* CoCrS2Br2 (space group Pmm2), ultrathin sheet, 2-layer stack: rVV10 (remark: doubtful) work function φ 5.90 eV
* AlCu (space group P21/m), (010) slab, film thickness 4.1 Å: GGA-PBEsol work function φ 4.31 eV
* Ta2N (space group P-3m1), (10-10) slab, film thickness 5.4 Å: GGA-PBE work function φ 4.07 eV
* MoGeSi (space group I4mm), (110) slab, film thickness 11.5 Å: GGA-PBEsol work function φ 4.27 eV
* Si2CGe (space group R3m), (11-20) surface, 8.8 Å film: PW91 work function φ 4.63 eV
* CuSn3O4 (space group Pmm2), ultrathin sheet, 3-layer stack: r2SCAN+rVV10 (remark: doubtful) work function φ 4.90 eV
* CsCl-type CoTi, (110) slab, film thickness 16.9 Å: GGA-PBE work function φ 4.10 eV
* hcp Cd, (0001) slab, film thickness 16.9 Å: PBEsol+SOC work function φ 4.03 eV [experimental value: Cd (hexagonal close-packed, P63/mmc): work function 4.07 eV (photoelectric)]
* WC, (11-20)-cut slab, thickness ≈ 9 Å: GGA-PBE work function φ 4.55 eV
* PdAu (space group P-6m2), (11-20) slab, film thickness 7.0 Å: GGA-PBE work function φ 5.00 eV
* HfWCo (space group Fmmm), (110) slab, film thickness 8.5 Å: GGA-PBEsol work function φ 4.33 eV
* ZrTiSi4 (space group F222), (110) slab, film thickness 8.6 Å: r²SCAN work function φ 3.98 eV
* Ge5SiC2 (space group P3m1), (11-20) slab, film thickness 5.4 Å: GGA-PBEsol work function φ 4.74 eV
* CoNiSi2 (space group Pmn21), (010) slab, film thickness 5.2 Å: RPBE work function φ 4.67 eV
* hexagonal graphite (C), ultrathin sheet, 2-layer stack: DFT-LDA (remark: doubtful) work function φ 4.51 eV [experimental value: C (graphene, P63/mmc): work function 4.6 eV (monolayer)]
* CoZn (space group P63/mmc), (10-10) slab, film thickness 4.5 Å: WC work function φ 4.50 eV